Calculated properties

post-aragonite SrCO3 (Pmmn)
functional: SevenNet-0 (machine-learned potential)
atomic volume: 12.2 Å³/atom
lab value: SrCO3 (Pnma): volume = 12.76 Å³/atom (diffraction)

Sc3Zn2Al (P-3m1, #164)
functional: GGA-PBEsol
min. optical phonon freq. at Γ (imag. as negative): 87.89 cm-1

Co5Al3 (Im-3m)
functional: GGA-PBEsol
formation energy from the elements: -0.39 eV/atom

ordered ZnS0.25Se0.75 (Cm, #8)
functional: PBE0+SOC
computed minimum direct energy gap: 2.997 eV